Relaxed structures from a DFT study of B on La's site in La2O3 (P-3m1)

They can include metastable forms and reference structures, such as a clean host or a free molecule. Learned potentials proposed many of the starting structures, and made any amorphous part.

A periodic cell (BLa47O72, charge +3, atomic moments summing to 0.9 μB), relaxed in r2SCAN:
120
Lattice="-11.8058 -6.8161 0 0 -13.6322 0 -7.8705 0 12.2532" pbc="T T T"
O -7.905 -13.681 0.023
O -1.927 -3.314 0.035
O -11.785 -13.89 0.104
O -3.705 -13.504 0.136
O -9.813 -10.208 0.068
O -5.947 -3.421 0.072
O -8.06 -6.717 0.184
O -11.062 -19.679 0.736
La -7.778 -4.462 1.402
La -9.827 -14.9 1.472
La -5.887 -14.761 1.529
La -11.79 -11.411 1.523
La -7.843 -11.447 1.517
La -3.871 -11.313 1.496
La -9.747 -8.155 1.462
La -1.973 -8.054 1.479
La -5.897 -7.955 1.511
La -3.906 -4.556 1.493
La -1.971 -1.151 1.52
O -12.059 -16.568 2.137
O -9.834 -12.576 2.145
O -5.869 -5.68 2.126
O -1.955 -5.734 2.118
O -3.89 -2.256 2.142
O -7.816 -15.877 2.222
O -5.847 -12.499 2.17
O -1.539 -11.905 2.174
O -7.824 -9.169 2.174
O -11.799 -9.11 2.153
O -3.96 -9.066 2.207
B -12.332 -17.858 2.561
O -11.647 -18.251 3.739
O -9.798 -7.826 3.815
O -8.018 -4.646 3.795
O -9.909 -14.856 3.873
O -13.699 -14.806 3.918
O -11.793 -11.366 3.947
O -5.91 -7.951 3.949
O -13.77 -7.848 3.858
O -3.927 -4.536 3.922
O -5.881 -14.777 3.979
O -7.866 -11.413 3.976
O -3.862 -11.383 3.965
La -7.875 -15.956 4.603
La -9.841 -12.559 4.571
La -13.785 -12.524 4.569
La -5.852 -12.494 4.601
La -11.78 -9.058 4.581
La -7.87 -9.112 4.606
La -3.927 -9.067 4.614
La -5.925 -5.673 4.556
La -3.9 -2.268 4.603
La -13.735 -19.311 4.729
La -11.787 -15.91 4.736
La -9.8 -5.713 4.867
O -11.791 -6.767 6.041
O -13.596 -17.106 6.079
O -11.77 -13.713 6.103
O -5.884 -10.212 6.091
O -13.779 -10.141 6.067
O -9.856 -10.12 6.05
O -15.64 -6.811 6.111
O -7.898 -6.783 6.111
O -3.905 -6.806 6.054
O -9.867 -3.459 6.096
O -5.993 -3.488 6.066
O -7.909 -13.735 6.15
La -15.698 -18.179 7.618
La -15.759 -11.384 7.587
La -7.843 -11.36 7.609
La -11.819 -11.32 7.576
La -13.819 -7.958 7.648
La -5.882 -7.989 7.617
La -5.941 -1.13 7.645
La -13.707 -14.728 7.663
La -9.787 -14.707 7.681
La -9.819 -7.994 7.669
La -7.827 -4.587 7.675
La -11.767 -4.506 7.715
O -15.666 -15.892 8.226
O -13.788 -12.473 8.241
O -5.864 -12.491 8.239
O -9.839 -12.429 8.258
O -15.806 -9.111 8.28
O -11.834 -9.057 8.26
O -7.853 -9.122 8.279
O -13.711 -5.676 8.293
O -9.827 -5.69 8.297
O -5.878 -5.718 8.298
O -7.862 -2.328 8.339
O -11.739 -15.871 8.351
O -15.664 -18.182 10.017
O -17.708 -14.803 10.039
O -11.85 -11.364 9.976
O -13.671 -14.707 10.133
O -15.756 -11.379 10.075
O -7.831 -11.374 10.08
O -13.894 -7.909 10.11
O -9.798 -7.948 10.052
O -9.753 -14.686 10.154
O -17.749 -7.912 10.155
O -7.844 -4.631 10.16
O -11.765 -4.51 10.155
La -17.62 -19.209 10.714
La -15.695 -15.881 10.71
La -17.661 -12.59 10.746
La -13.767 -12.43 10.721
La -9.883 -12.339 10.735
La -15.779 -9.127 10.715
La -11.837 -9.072 10.72
La -13.721 -5.664 10.725
La -7.87 -2.378 10.721
La -11.715 -15.851 10.766
La -7.875 -9.128 10.77
La -9.847 -5.745 10.756
O -10.158 -10.101 12.038
O -17.335 -16.927 12.181
O -13.748 -10.255 12.227
O -11.785 -6.843 12.215
O -7.891 -0.06 12.218

A periodic cell (BLa47O72), relaxed in r2SCAN with forces of up to 0.10 eV/Å left:
120
Lattice="-11.8058 -6.8161 0 0 -13.6322 0 -7.8705 0 12.2532" pbc="T T T"
O -9.836 -10.152 0.01
O -3.893 -6.864 0.022
O -11.792 -13.887 0.125
O -8.08 -6.673 0.119
La -9.799 -14.846 1.471
La -5.877 -14.75 1.51
La -11.799 -11.376 1.51
La -7.88 -11.326 1.487
La -3.89 -11.34 1.522
La -1.961 -8.057 1.468
La -9.923 -7.881 1.474
La -5.92 -7.942 1.518
La -3.918 -4.562 1.484
La -7.922 -4.47 1.475
La -1.921 -1.103 1.516
O -9.83 -12.521 2.123
O -7.913 -9.045 2.147
O -5.92 -5.661 2.128
O -1.955 -5.734 2.131
O -3.916 -2.276 2.145
O -10.262 -18.74 2.168
O -11.514 -16.563 2.169
O -7.822 -15.877 2.232
O -2.126 -12.585 2.22
O -5.904 -12.473 2.155
O -11.785 -9.128 2.209
O -3.962 -9.052 2.221
B -11.215 -17.841 2.609
O -11.778 -18.165 3.874
O -13.663 -14.837 3.874
O -9.876 -14.789 3.924
O -11.796 -11.382 3.942
O -7.89 -11.339 3.924
O -9.847 -7.826 3.886
O -7.911 -4.575 3.929
O -3.921 -4.558 3.917
O -5.882 -14.751 3.973
O -3.954 -11.319 4.012
O -13.749 -7.982 3.995
O -5.921 -7.933 3.959
La -13.797 -19.325 4.55
La -7.863 -15.905 4.626
La -13.762 -12.529 4.568
La -9.829 -12.521 4.577
La -5.922 -12.47 4.596
La -11.782 -9.097 4.614
La -7.899 -9.067 4.581
La -3.922 -9.052 4.62
La -5.909 -5.654 4.577
La -3.921 -2.285 4.592
La -11.782 -15.878 4.762
La -9.807 -5.681 4.775
O -15.666 -13.629 6.048
O -9.868 -17.064 6.08
O -13.67 -17.032 6.099
O -11.797 -13.671 6.107
O -7.907 -13.635 6.093
O -13.763 -10.257 6.102
O -9.844 -10.171 6.088
O -5.959 -10.202 6.113
O -15.722 -6.807 6.138
O -11.766 -6.751 6.115
O -7.919 -6.805 6.123
O -5.914 -3.437 6.075
La -15.754 -18.199 7.608
La -15.716 -11.367 7.601
La -11.806 -11.354 7.644
La -7.877 -11.349 7.639
La -5.925 -7.979 7.616
La -13.797 -7.93 7.631
La -5.891 -1.124 7.63
La -13.755 -14.758 7.651
La -9.815 -14.731 7.68
La -9.835 -7.954 7.679
La -7.838 -4.558 7.673
La -11.82 -4.546 7.666
O -15.734 -15.908 8.207
O -11.774 -15.901 8.289
O -13.766 -12.487 8.287
O -9.835 -12.471 8.314
O -5.929 -12.486 8.269
O -15.737 -9.108 8.262
O -11.834 -9.071 8.273
O -7.878 -9.105 8.312
O -13.772 -5.673 8.296
O -9.831 -5.656 8.297
O -5.871 -5.691 8.257
O -7.862 -2.29 8.272
O -15.745 -18.219 10.013
O -17.735 -14.752 10.018
O -17.674 -7.932 10.026
O -13.724 -14.742 10.053
O -9.838 -14.732 10.085
O -15.745 -11.365 10.072
O -11.805 -11.37 10.07
O -7.883 -11.367 10.128
O -13.852 -7.898 10.107
O -9.814 -7.935 10.064
O -7.837 -4.632 10.121
O -11.82 -4.549 10.111
La -15.734 -15.909 10.691
La -17.658 -12.541 10.723
La -13.748 -12.49 10.748
La -15.767 -9.109 10.734
La -11.822 -9.072 10.745
La -13.799 -5.641 10.739
La -7.85 -2.273 10.747
La -17.735 -19.301 10.784
La -11.782 -15.875 10.752
La -9.831 -12.465 10.826
La -7.864 -9.118 10.805
La -9.857 -5.688 10.751
O -17.364 -16.843 12.109
O -13.815 -17.03 12.241
O -15.757 -13.656 12.235
O -11.815 -13.631 12.209
O -13.824 -10.186 12.238
O -10.104 -10.033 12.16
O -19.616 -7.141 12.162
O -9.822 -3.463 12.23

A periodic cell (BLa47O72, charge -4), relaxed in r2SCAN:
120
Lattice="-11.8058 -6.8161 0 0 -13.6322 0 -7.8705 0 12.2532" pbc="T T T"
O -1.924 -3.511 -0.001
La -9.787 -14.82 1.501
La -5.849 -14.776 1.503
La -11.826 -11.43 1.503
La -7.879 -11.37 1.491
La -3.926 -11.307 1.482
La -1.956 -8.11 1.533
La -9.93 -7.881 1.538
La -5.956 -7.933 1.5
La -3.904 -4.572 1.492
La -7.88 -4.53 1.527
La -1.879 -1.107 1.521
O -5.909 -12.494 2.146
B -1.35 -12.171 2.101
O -7.91 -9.103 2.14
O -7.808 -15.901 2.201
O -11.731 -15.639 2.222
O -9.823 -12.525 2.155
O -11.814 -9.185 2.185
O -4.029 -9.074 2.186
O -1.977 -5.761 2.163
O -5.889 -5.676 2.179
O -3.902 -2.305 2.156
O -9.626 -5.751 2.259
O -13.446 -17.829 2.644
O -7.879 -11.382 3.931
O -3.922 -4.581 3.95
O -13.827 -14.809 3.987
O -9.773 -14.781 3.992
O -5.852 -14.757 3.958
O -3.954 -11.463 3.956
O -11.816 -11.426 3.952
O -9.853 -8.028 3.994
O -5.947 -7.963 3.956
O -13.857 -7.945 3.98
O -7.827 -4.529 4.019
La -11.817 -15.902 4.512
La -13.774 -12.549 4.609
La -9.842 -12.523 4.612
La -5.908 -12.508 4.608
La -3.963 -9.158 4.616
La -11.855 -9.114 4.614
La -7.886 -9.124 4.604
La -9.8 -5.747 4.559
La -5.894 -5.707 4.618
La -3.928 -2.303 4.607
La -7.825 -15.901 4.658
La -13.71 -19.305 4.753
O -11.697 -18.155 5.061
O -11.807 -13.657 6.079
O -7.83 -13.613 6.146
O -13.783 -10.252 6.103
O -9.831 -10.289 6.135
O -5.922 -10.255 6.104
O -7.877 -6.874 6.106
O -3.956 -6.835 6.112
O -5.855 -3.413 6.136
O -14.036 -16.937 6.209
O -11.849 -7.145 6.191
O -15.765 -6.847 6.211
O -9.517 -3.228 6.286
La -11.758 -4.524 7.55
La -15.741 -18.186 7.646
La -13.796 -14.818 7.6
La -15.729 -11.383 7.634
La -13.751 -7.984 7.627
La -9.859 -7.99 7.615
La -5.94 -7.967 7.649
La -7.864 -4.506 7.607
La -9.783 -14.792 7.657
La -11.769 -11.426 7.664
La -7.88 -11.392 7.685
La -5.844 -1.107 7.677
O -11.789 -15.919 8.244
O -13.718 -5.672 8.214
O -9.845 -5.69 8.203
O -15.798 -15.9 8.314
O -13.767 -12.524 8.266
O -9.812 -12.512 8.32
O -11.803 -9.177 8.319
O -15.725 -9.137 8.306
O -7.879 -9.134 8.321
O -5.885 -5.696 8.264
O -5.924 -12.48 8.364
O -7.786 -2.238 8.358
O -13.744 -14.795 10.021
O -13.803 -7.932 10.044
O -9.829 -7.933 10.011
O -7.878 -4.592 10.018
O -15.704 -18.211 10.056
O -17.751 -14.761 10.064
O -9.845 -14.776 10.111
O -15.725 -11.386 10.072
O -11.791 -11.44 10.101
O -17.62 -7.934 10.087
O -11.776 -4.544 10.073
O -7.88 -11.372 10.175
La -15.751 -15.915 10.734
La -11.796 -15.914 10.742
La -17.724 -12.506 10.724
La -13.757 -12.548 10.736
La -11.802 -9.1 10.727
La -13.738 -5.677 10.712
La -9.829 -5.703 10.714
La -17.708 -19.3 10.84
La -15.727 -9.103 10.751
La -7.89 -9.103 10.816
La -7.826 -2.289 10.753
La -9.806 -12.5 10.926
O -17.438 -16.911 12.119
O -10.077 -10 12.071
O -19.573 -7.139 12.12
O -11.903 -13.713 12.225
O -15.697 -13.639 12.214
O -17.711 -10.316 12.186
O -13.776 -10.221 12.242
O -15.71 -6.793 12.235
O -11.864 -6.799 12.209
O -7.877 -6.804 12.167
O -13.712 -3.41 12.231

A periodic cell (BLa23O36, charge -4), relaxed in r2SCAN with forces of up to 0.14 eV/Å left:
60
Lattice="7.8705 0 -6.1266 -3.9353 6.8161 -6.1266 3.9353 6.8161 6.1266" pbc="T T T"
O 2.032 5.575 -8.446
O 5.944 5.723 -8.392
La 5.749 8.112 -8.101
La 1.916 7.856 -7.801
La 3.998 4.503 -7.733
O 3.776 9.116 -7.155
O 0.251 6.577 -6.367
O 5.59 3.475 -6.29
O 3.899 6.435 -6.074
O 6.144 10.296 -6.076
O 7.933 6.482 -5.943
La 4.013 9.063 -4.788
La -1.918 5.588 -4.713
La 5.817 5.588 -4.747
La 1.952 5.715 -4.697
La 7.884 8.99 -4.723
La 0.027 9.304 -4.669
La 6.055 12.491 -4.681
La 3.861 2.292 -4.592
O -1.501 7.722 -4.312
O 5.9 7.888 -4.108
O 2 8.037 -4.133
O 3.985 11.359 -4.14
O 5.537 0.972 -3.967
O 0.027 4.461 -3.969
O 7.983 11.246 -4.031
O 7.608 3.965 -3.942
O 3.864 4.509 -3.904
B 8.341 2.912 -3.61
O 5.962 5.668 -2.338
O 1.905 5.79 -2.271
O 7.87 9.014 -2.309
O 3.965 9.073 -2.304
O 0.073 9.05 -2.191
O -0.005 2.274 -2.06
O 9.65 5.762 -2.057
O 2.033 12.497 -2.104
O 3.888 2.279 -2.002
La 5.916 7.926 -1.605
La 2.037 8.001 -1.613
La 4.002 11.334 -1.606
La 0.036 4.576 -1.507
La 3.902 4.629 -1.507
La -0.104 11.363 -1.528
La 9.83 8.013 -1.428
La 1.912 1.12 -1.336
La 7.771 4.605 -1.304
O -0.002 13.364 -0.167
O 2.123 3.753 -0.082
O 4.028 6.936 -0.125
O 7.654 6.897 -0.078
O 5.854 10.134 -0.064
O 2.076 10.063 -0.033
O 5.638 3.858 0.072
La 3.918 9.033 1.513
La 1.819 5.514 1.645
La 5.916 5.76 1.577
O 2.007 7.881 2.198
O 3.93 4.75 2.256
O 5.859 8.004 2.33

A periodic cell (BLa23O36, charge -3, atomic moments summing to 0.5 μB), relaxed in r2SCAN with forces of up to 0.12 eV/Å left:
60
Lattice="7.8705 0 -6.1266 -3.9353 6.8161 -6.1266 3.9353 6.8161 6.1266" pbc="T T T"
O 1.954 5.739 -8.456
O 5.963 5.625 -8.108
La 6.081 7.908 -7.699
La 3.903 4.481 -7.631
La 1.966 7.831 -7.429
O 4.039 8.935 -7.231
O 5.523 3.364 -6.208
O 0.054 6.647 -6.168
O 3.712 6.381 -6.044
O 6.262 10.364 -6.049
La 3.947 9.128 -4.795
La 6.026 12.432 -4.751
La 5.754 5.556 -4.68
La 7.877 9.065 -4.673
La 4 2.232 -4.564
La -1.937 5.656 -4.56
La -0.045 9.171 -4.644
La 1.927 5.638 -4.537
O 7.903 4.947 -4.306
O 5.846 7.891 -4.149
O 1.979 7.974 -4.092
O 4.002 11.353 -4.108
O 6.398 1.224 -4.034
O 3.824 4.455 -3.853
O -1.749 7.803 -3.89
O 7.955 11.334 -3.897
O -0.008 4.492 -3.802
B 6.893 2.37 -3.676
O 7.819 8.983 -2.262
O 3.987 9.11 -2.29
O 0.078 9.169 -2.276
O 2.066 12.497 -2.293
O 5.947 5.691 -2.205
O 9.796 5.663 -2.239
O 3.988 2.056 -2.14
O 0.002 2.257 -2.055
O 1.967 5.704 -2.089
La 7.843 4.323 -1.975
La 5.865 7.937 -1.607
La 2.005 8.003 -1.589
La 0.043 11.419 -1.585
La 3.967 11.366 -1.596
La 3.99 4.423 -1.511
La 9.803 7.961 -1.483
La 1.939 1.103 -1.43
La 0.081 4.473 -1.332
O 2.233 3.438 -0.199
O 0.15 7.108 -0.184
O 2.108 10.216 -0.056
O 0.122 13.305 -0.142
O 5.729 3.498 0.038
O 4.028 6.96 -0.039
O 5.847 10.201 -0.041
O 8.036 7.003 0.147
La 5.983 5.709 1.422
La 2.051 5.793 1.425
La 3.98 9.109 1.521
O 3.972 4.652 2.101
O 2.034 8.003 2.19
O 5.9 7.977 2.209

A periodic cell (BLa23O36, charge -1, atomic moments summing to 0.5 μB), relaxed in r2SCAN with forces of up to 0.24 eV/Å left:
60
Lattice="7.8705 0 -6.1266 -3.9353 6.8161 -6.1266 3.9353 6.8161 6.1266" pbc="T T T"
O 5.824 5.701 -8.414
O 3.963 9.028 -8.418
O 1.937 5.683 -8.235
La 1.904 7.965 -7.751
La 3.938 4.5 -7.668
La 5.992 7.869 -7.589
O 5.704 3.627 -6.272
O 7.847 6.605 -6.154
O 5.862 10.145 -6.211
O 2.071 10.196 -6.237
O 4.097 6.793 -6.116
O -0.137 6.952 -6.136
La 3.958 2.269 -4.671
La 5.899 5.56 -4.713
La 3.996 9.03 -4.671
La 1.899 5.698 -4.649
La -1.99 5.809 -4.638
La -0.045 9.058 -4.635
La 7.944 9.055 -4.623
La 5.953 12.537 -4.608
O -0.064 4.498 -4.076
O 5.769 1.057 -3.966
O 8.186 3.842 -3.975
O 3.896 4.553 -4.032
O 5.978 7.898 -4.027
O 2.006 7.979 -4.046
O -2.42 8.451 -4.02
O 3.985 11.319 -3.994
O 7.885 11.312 -4.007
B 8.451 2.553 -3.559
O 3.927 2.263 -2.258
O 6.065 5.6 -2.333
O 9.795 5.65 -2.256
O 1.973 5.656 -2.275
O -0.015 2.272 -2.217
O 3.96 9.013 -2.233
O 7.924 9.012 -2.215
O 0.004 9.079 -2.153
O 2.031 12.509 -2.199
La -0.034 4.548 -1.604
La 3.965 4.537 -1.576
La 1.96 7.908 -1.616
La 5.95 7.881 -1.592
La 1.956 1.173 -1.509
La 9.912 7.897 -1.507
La 3.927 11.279 -1.548
La 0.03 11.361 -1.513
La 7.915 4.538 -1.404
O 2.314 3.577 -0.168
O -0.029 13.382 -0.187
O 4.007 6.718 -0.074
O 7.865 6.726 -0.077
O 5.852 10.133 -0.085
O 1.999 10.155 -0.083
La 2.029 5.528 1.436
La 3.938 9.047 1.433
La 5.943 5.673 1.522
O 2.002 7.858 2.093
O 5.906 7.942 2.134
O 3.996 4.529 2.177

A periodic cell (BLa47O72, charge -1, atomic moments summing to 0.5 μB), relaxed in r2SCAN:
120
Lattice="-11.8058 -6.8161 0 0 -13.6322 0 -7.8705 0 12.2532" pbc="T T T"
O -3.868 -6.857 0.028
O -8.033 -6.694 0.048
O -11.805 -13.87 0.105
La -9.803 -14.851 1.476
La -5.875 -14.749 1.514
La -11.797 -11.364 1.514
La -7.889 -11.346 1.489
La -3.895 -11.334 1.526
La -1.988 -8.044 1.463
La -5.979 -7.913 1.546
La -7.935 -4.518 1.532
La -3.902 -4.549 1.49
La -1.926 -1.09 1.522
La -9.897 -7.798 1.562
O -9.84 -12.528 2.137
O -7.957 -9.088 2.135
O -1.952 -5.728 2.147
O -5.885 -5.624 2.126
O -10.305 -18.761 2.169
O -11.514 -16.563 2.199
O -7.828 -15.869 2.219
O -2.115 -12.569 2.228
O -5.902 -12.47 2.159
O -11.787 -9.113 2.199
O -3.979 -9.047 2.214
O -3.916 -2.27 2.156
B -11.236 -17.844 2.63
O -11.771 -18.172 3.904
O -13.664 -14.835 3.878
O -9.889 -14.774 3.931
O -11.808 -11.389 3.948
O -7.891 -11.331 3.936
O -3.93 -4.559 3.936
O -5.88 -14.732 3.971
O -3.952 -11.322 4.008
O -13.771 -7.973 3.999
O -5.887 -7.961 3.972
O -9.946 -7.918 3.983
O -7.882 -4.448 3.997
La -13.8 -19.325 4.562
La -7.864 -15.853 4.638
La -13.778 -12.529 4.58
La -9.834 -12.502 4.59
La -5.921 -12.455 4.605
La -11.832 -9.119 4.64
La -3.914 -9.059 4.623
La -7.909 -9.034 4.565
La -5.942 -5.667 4.557
La -3.94 -2.287 4.604
La -9.743 -5.709 4.714
La -11.78 -15.878 4.776
O -15.729 -20.43 6.145
O -13.682 -17.033 6.099
O -9.871 -17.037 6.114
O -11.8 -13.668 6.122
O -15.665 -13.645 6.066
O -7.905 -13.607 6.099
O -13.787 -10.262 6.107
O -9.856 -10.227 6.127
O -5.942 -10.212 6.128
O -7.909 -6.798 6.097
O -5.884 -3.396 6.114
O -11.806 -6.759 6.157
La -15.763 -18.191 7.617
La -15.717 -11.358 7.598
La -7.886 -11.346 7.638
La -5.918 -7.976 7.615
La -13.791 -7.921 7.64
La -5.884 -1.122 7.638
La -13.763 -14.757 7.657
La -9.822 -14.744 7.693
La -11.796 -11.359 7.653
La -9.853 -7.958 7.654
La -11.81 -4.559 7.65
La -7.842 -4.54 7.659
O -15.735 -15.904 8.228
O -5.879 -5.684 8.244
O -11.787 -15.905 8.294
O -13.761 -12.488 8.29
O -9.835 -12.487 8.331
O -5.932 -12.484 8.284
O -15.731 -9.097 8.277
O -11.838 -9.081 8.276
O -7.881 -9.093 8.291
O -13.782 -5.664 8.299
O -9.823 -5.665 8.282
O -7.859 -2.278 8.281
O -15.748 -18.203 10.016
O -17.732 -14.749 10.015
O -17.676 -7.934 10.036
O -9.825 -7.935 10.041
O -9.847 -14.751 10.092
O -13.729 -14.739 10.06
O -15.74 -11.366 10.058
O -11.797 -11.375 10.08
O -7.889 -11.357 10.123
O -13.835 -7.897 10.108
O -11.811 -4.56 10.098
O -7.848 -4.62 10.096
La -15.738 -15.91 10.717
La -17.665 -12.518 10.717
La -13.751 -12.484 10.746
La -15.764 -9.102 10.745
La -9.852 -5.69 10.738
La -13.812 -5.637 10.746
La -17.733 -19.295 10.79
La -11.797 -15.895 10.755
La -9.815 -12.488 10.831
La -11.825 -9.075 10.751
La -7.868 -9.106 10.784
La -7.84 -2.27 10.768
O -17.391 -16.85 12.108
O -7.832 -0.285 12.139
O -13.775 -17.025 12.219
O -15.756 -13.657 12.242
O -11.81 -13.632 12.227
O -17.711 -10.234 12.211
O -13.834 -10.196 12.229
O -10.098 -10.017 12.168
O -9.819 -3.467 12.236

A periodic cell (BLa23O36, charge +3, net moment 1 μB), relaxed in HSE06 with forces of up to 0.22 eV/Å left:
60
Lattice="7.8705 0 -6.1266 -3.9353 6.8161 -6.1266 3.9353 6.8161 6.1266" pbc="T T T"
O 5.947 5.893 -8.515
O 4.125 9.071 -8.452
O 1.866 5.862 -8.344
La 3.923 4.625 -7.663
La 2.052 8.025 -7.555
La 5.921 7.867 -7.328
O 5.67 3.784 -6.353
O 2.054 3.532 -6.186
O 3.932 6.918 -6.209
O 7.778 6.621 -6.064
O 2.038 10.078 -6.069
O 5.862 10.238 -6.103
O -0.103 6.944 -5.959
O -3.264 7.541 -5.495
La 4.063 2.395 -4.679
La -1.912 5.486 -4.691
La 0.104 9.103 -4.673
La 7.881 9.08 -4.558
La 1.959 5.644 -4.545
La 5.977 5.579 -4.532
La 3.927 9.063 -4.495
La 5.861 12.509 -4.529
O -0.007 4.453 -3.987
O 7.829 11.376 -3.983
O 6.406 1.818 -3.938
O 7.706 3.946 -3.906
O 3.963 4.615 -3.917
O 2.004 7.919 -3.884
O 5.903 7.913 -3.947
O 3.944 11.365 -3.905
B 7.41 2.656 -3.513
O 4.084 2.26 -2.286
O 0.03 2.229 -2.18
O 9.842 5.628 -2.219
O -0.121 8.957 -2.226
O 7.873 9.091 -2.198
O 1.921 5.643 -2.131
O 6.089 5.698 -2.056
O 3.93 9.077 -2.052
O 1.951 12.556 -2.066
La 2.118 1.283 -1.57
La 9.825 7.979 -1.603
La 0.004 11.213 -1.559
La -0.104 4.519 -1.512
La 3.979 4.572 -1.498
La 1.939 7.876 -1.507
La 5.939 7.992 -1.514
La 3.949 11.376 -1.492
La 7.995 4.566 -1.34
O 11.701 6.727 -0.057
O 2.449 3.443 -0.034
O 1.876 10.235 0.029
O 3.901 6.694 0.105
O 8.206 6.872 0.107
La 2.055 5.552 1.479
La 3.96 8.998 1.516
La 5.905 5.726 1.612
O 1.963 7.88 2.123
O 6.011 8.003 2.077
O 4.026 4.512 2.244

A periodic cell (BLa23O36, charge +2), relaxed in HSE06 with forces of up to 0.27 eV/Å left:
60
Lattice="7.8705 0 -6.1266 -3.9353 6.8161 -6.1266 3.9353 6.8161 6.1266" pbc="T T T"
O 5.926 5.894 -8.544
O 4.057 9.019 -8.451
O 1.919 5.874 -8.341
La 3.937 4.61 -7.658
La 1.98 8.012 -7.496
La 5.9 7.887 -7.356
O 5.694 3.84 -6.348
O 2.076 3.519 -6.17
O 3.954 6.917 -6.158
O 5.854 10.156 -6.182
O 7.779 6.642 -6.055
O 2.052 10.114 -6.056
O 0.059 6.95 -6.018
O -3.155 7.464 -5.514
La -1.983 5.509 -4.748
La 0.108 9.133 -4.66
La 3.997 2.394 -4.634
La 1.946 5.683 -4.557
La 5.963 5.584 -4.538
La 3.973 9.094 -4.491
La 7.895 9.055 -4.544
La 5.966 12.655 -4.534
O -0.014 4.48 -4.025
O 7.815 11.338 -3.972
O 6.314 1.76 -3.925
O 7.613 3.896 -3.889
O 3.948 4.618 -3.904
O 5.917 7.917 -3.911
O 2.029 7.965 -3.882
O 4.032 11.403 -3.937
B 7.334 2.598 -3.51
O -0.128 8.95 -2.266
O 0.013 2.277 -2.18
O 4.017 2.257 -2.234
O 9.803 5.607 -2.246
O 7.903 9.064 -2.169
O 1.91 5.677 -2.143
O 3.957 9.094 -2.053
O 2.031 12.523 -2.1
O 6.074 5.691 -2.044
La 9.863 7.943 -1.551
La 0.01 11.241 -1.55
La 2.025 1.234 -1.479
La -0.124 4.563 -1.545
La 3.958 4.577 -1.491
La 1.948 7.919 -1.51
La 5.958 7.974 -1.496
La 4.003 11.393 -1.518
La 7.98 4.526 -1.353
O -0.087 13.377 -0.155
O 2.443 3.504 0.024
O 1.828 10.192 0.008
O 3.871 6.708 0.083
O 8.175 6.896 0.123
La 2.068 5.565 1.465
La 3.95 9.021 1.518
La 5.965 5.724 1.606
O 5.969 7.994 2.081
O 4.055 4.54 2.242
O 1.986 7.88 2.155

A periodic cell (BLa23O36, charge +1, net moment 1 μB), relaxed in HSE06 with forces of up to 0.18 eV/Å left:
60
Lattice="7.8705 0 -6.1266 -3.9353 6.8161 -6.1266 3.9353 6.8161 6.1266" pbc="T T T"
O 5.881 5.843 -8.488
O 4.062 9.02 -8.5
O 1.926 5.849 -8.37
La 3.916 4.571 -7.647
La 1.993 7.996 -7.546
La 5.912 7.888 -7.43
O 5.662 3.842 -6.297
O 7.546 13.229 -6.274
O 2.043 3.52 -6.155
O 0.209 6.799 -6.154
O 3.957 6.935 -6.161
O 5.796 10.171 -6.15
O 2.072 10.114 -6.135
O 7.754 6.663 -6.042
O -1.613 7.711 -5.152
La -2.053 5.484 -4.7
La 3.98 2.384 -4.631
La 5.916 5.594 -4.561
La 0.102 9.185 -4.633
La 5.951 12.567 -4.613
La 1.918 5.675 -4.54
La 7.892 9.008 -4.523
La 3.964 9.088 -4.524
O 6.32 1.771 -3.967
O -0.051 4.477 -3.984
O 7.595 3.913 -3.923
O 3.91 4.6 -3.9
O 5.902 7.916 -3.906
O 2.001 7.975 -3.909
O 7.796 11.268 -3.936
O 3.95 11.379 -3.932
B 7.326 2.615 -3.546
O 9.692 5.571 -2.325
O 3.983 2.243 -2.207
O 1.878 5.715 -2.166
O -0.116 8.981 -2.238
O -0.003 2.253 -2.132
O 6.03 5.691 -2.085
O 7.895 9.023 -2.138
O 3.951 9.104 -2.086
O 2.006 12.567 -2.087
La -0.113 4.538 -1.507
La 3.92 4.593 -1.496
La 9.878 7.841 -1.512
La 1.953 7.958 -1.519
La 5.928 7.963 -1.486
La -0.045 11.336 -1.523
La 3.979 11.402 -1.535
La 1.988 1.242 -1.4
La 7.91 4.514 -1.366
O 2.288 3.672 -0.075
O 3.887 6.767 0.019
O 1.854 10.162 0.019
O 8.08 6.848 0.116
La 1.993 5.566 1.446
La 3.926 9.032 1.525
La 5.949 5.765 1.615
O 5.951 8.021 2.083
O 4.011 4.601 2.213
O 1.993 7.873 2.161

A periodic cell (BLa23O36), relaxed in HSE06 with forces of up to 0.24 eV/Å left:
60
Lattice="7.8705 0 -6.1266 -3.9353 6.8161 -6.1266 3.9353 6.8161 6.1266" pbc="T T T"
O 5.909 5.911 -8.483
O 1.917 5.685 -8.247
La 3.97 4.579 -7.664
La 1.826 7.96 -7.696
La 5.875 8.061 -7.647
O 3.836 9.06 -7.363
O 5.771 3.704 -6.379
O 6.139 10.254 -6.184
O 7.899 6.653 -6.054
O 4.091 6.514 -5.986
O -0.176 6.947 -6.024
La 5.904 5.586 -4.705
La -2.003 5.734 -4.707
La 3.991 9.003 -4.727
La 3.874 2.242 -4.578
La 2.006 5.614 -4.625
La 0.099 9.113 -4.641
La 7.89 9.127 -4.616
La 5.945 12.553 -4.597
O 3.99 11.279 -4.077
O 8.264 3.948 -3.959
O -0.048 4.574 -4.006
O 2.037 7.91 -4.035
O 5.935 7.922 -4.021
O -2.324 8.62 -4
O 5.678 1.072 -3.863
O 3.954 4.496 -3.913
O 7.902 11.383 -3.948
O 6.034 5.595 -2.275
O -0.007 2.317 -2.173
O 1.959 5.63 -2.174
O 9.771 5.748 -2.212
O 0.043 8.979 -2.242
O 3.963 9.025 -2.2
O 7.864 9.071 -2.185
O 2.042 12.455 -2.228
O 3.794 2.318 -2.087
La -0.106 4.59 -1.555
La 2.009 7.902 -1.568
La 5.957 7.906 -1.582
La 3.939 11.27 -1.589
La 1.871 1.07 -1.498
La 7.95 4.536 -1.454
La 4.009 4.597 -1.545
La 9.862 8.008 -1.472
La -0.004 11.354 -1.525
O 0.052 13.364 -0.182
O 3.912 6.76 -0.043
O 7.847 6.8 -0.039
O 1.979 10.238 -0.031
O 5.862 10.215 0.024
O 5.604 3.557 0.09
O 1.75 3.337 0.294
B 1.165 2.982 1.536
La 5.911 5.648 1.506
La 2.013 5.781 1.527
La 3.946 9.134 1.502
O 3.896 4.572 2.197
O 5.856 7.932 2.173
O 1.994 8.003 2.176
